Calculated properties

At the PET-OMAD-S (machine-learned potential) level, PtSn₃S₈ (space group No. 166) shows a bulk modulus of 41 GPa. According to revPBE, ScN (space group Fm-3m) (on the lattice of TiN) has a bulk modulus of 381 GPa. Experiment gives ScN (Fm-3m) a bulk modulus of 221 GPa (powder, synchrotron XRD in a diamond anvil cell to 53.9 GPa). At the DFT-PBE level, phenacite-type trigermanium tetranitride shows a bulk modulus of 174 GPa. In the lab, it shows a bulk modulus of 218 GPa (β). At the MACE-MPA-0 (machine-learned potential) level, strontium titanium trioxide (space group No. 221) (with the lattice vectors of SrNbO₃) shows a bulk modulus of 110 GPa. Experimentally, unstrained SrTiO3 (Pm-3m) has a bulk modulus of 174 GPa. According to PET-OMat-S (machine-learned potential), VRuSi (space group P-62m) has a bulk modulus of 205 GPa. According to PET-OMat-S (machine-learned potential), zinc-blende gallium monoarsenide has a bulk modulus of 59 GPa. Experiment gives it a bulk modulus of 74.8 GPa. At the RPBE level, Ba2AlTaO6 (space group Fm-3m) (started as Fm-3m) shows a bulk modulus of 149 GPa. At the MACE-MPA-0 (machine-learned potential) level, InBSb2 (space group R3m) shows a bulk modulus of 39 GPa. According to DFT-PBEsol, cuprite (red copper oxide) (remark: doubtful) has a bulk modulus of 130 GPa. In experiments on it, the bulk modulus is 111.96 GPa (Cu2O type, adiabatic, Hill average from single-crystal elastic constants, ultrasonic pulse). According to Stillinger-Weber (force field), cadmium monosulfide (space group No. 186) (with the lattice vectors of CdSe) has a bulk modulus of 45 GPa. When unstrained CdS (greenockite, P63mc) is measured, the bulk modulus is 60.7 GPa (single crystal, 298 K, adiabatic, constant electric field). According to DFT (r2SCAN), body-centered cubic molybdenum has a bulk modulus of 275 GPa. In the lab, Mo (Im-3m) shows a bulk modulus of 272.5 GPa (300 K). According to PET-MAD-S 1.6 (machine-learned potential), GaIn₂Sb₃ (space group No. 156) has a bulk modulus of 44 GPa. At the PET-OMat-S+D3(BJ) (machine-learned potential) level, ordered Sc₀.₈In₀.₂N (space group No. 71) shows a bulk modulus of 199 GPa. According to WC, alpha-elemental tantalum has a bulk modulus of 208 GPa. As measured, Ta (Im-3m) has a bulk modulus of 200 GPa (bcc). According to DFT-PBEsol, ordered Ge₀.₅Sn₀.₅S₀.₅Se₀.₅ (space group No. 160) has a bulk modulus of 49 GPa. According to DFT (r2SCAN), CsGeBrI₂ (space group No. 123) (with the lattice vectors of CsGeClI₂) has a bulk modulus of 27 GPa.